Simulation summary

* tetragonal BaZrO3 (space group I4/mcm): CHGNet 0.3.0 (machine-learned potential) (remark: doubtful) elastic stiffness coefficient c44 54.52 GPa, ν_VRH 0.299, polycrystalline longitudinal sound velocity 6.434 km s⁻¹, polycrystalline transverse sound velocity 3.447 km s⁻¹, Debye temperature from elastic constants 460.6 K [measured: BaZrO3 (Pm-3m): Poisson's ratio 0.237 (polycrystal, 96% dense, 298 K), Debye temperature 544 K (from elastic constants, ultrasonic pulse echo)]
* tetragonal Ti5SbP2 (space group I4/mcm): PET-MAD-S 1.6 (machine-learned potential) elastic stiffness coefficient c44 78.93 GPa, ν_VRH 0.227
* rhombohedral Zr4C3P (space group R-3m): MACE-MPA-0 (machine-learned potential) elastic stiffness coefficient c44 139.1 GPa, ν_VRH 0.240, polycrystalline longitudinal sound velocity 7.691 km s⁻¹, polycrystalline transverse sound velocity 4.496 km s⁻¹, Debye temperature from elastic constants 611.7 K
* VCuAl (space group P4/nmm): PET-OMAD-S (machine-learned potential) elastic stiffness coefficient c44 85.30 GPa, ν_VRH 0.323, polycrystalline longitudinal sound velocity 5.929 km s⁻¹, polycrystalline transverse sound velocity 3.030 km s⁻¹, Debye temperature from elastic constants 428.7 K
* tetragonal CdIn2SiAs4 (space group I-42m): PET-OMat-S (machine-learned potential) elastic stiffness coefficient c44 37.11 GPa, ν_VRH 0.278, polycrystalline longitudinal sound velocity 4.211 km s⁻¹, polycrystalline transverse sound velocity 2.335 km s⁻¹, Debye temperature from elastic constants 257.4 K
* cubic LiFe3C (space group Pm-3m): PBEsol elastic stiffness coefficient c44 65.93 GPa, largest local spin magnetic moment μ_spin 1.748 μB, ν_VRH 0.302, polycrystalline longitudinal sound velocity 7.273 km s⁻¹, polycrystalline transverse sound velocity 3.870 km s⁻¹, Debye temperature from elastic constants 589.7 K
* tetragonal Ti3FeIr2 (space group P4/mmm): PET-OMat-S (machine-learned potential) elastic stiffness coefficient c44 68.10 GPa, ν_VRH 0.334, polycrystalline longitudinal sound velocity 5.161 km s⁻¹, polycrystalline transverse sound velocity 2.580 km s⁻¹, Debye temperature from elastic constants 354.2 K
* tetragonal ordered Cd0.75Zn0.25Se (space group I-42m): Stillinger-Weber (force field) elastic stiffness coefficient c44 36.10 GPa, ν_VRH 0.268, polycrystalline longitudinal sound velocity 4.180 km s⁻¹, polycrystalline transverse sound velocity 2.352 km s⁻¹, Debye temperature from elastic constants 261.7 K